Cs2Mg(SO4)2·6H2O (P21/c): calculated and measured properties

Volume: calculated: r²SCAN+U+rVV10 11.35 Å³/atom; r2SCAN 11.7 Å³/atom | experiment: 11.77 Å³/atom (293 K, diffraction)
Density: calculated: r²SCAN+U+rVV10 2.79 g/cm³; r2SCAN 2.7 g/cm³ | experiment: 2.676 g/cm³ (293 K); 2.67 g/cm³ (monoclinic Tutton's salt, single crystal)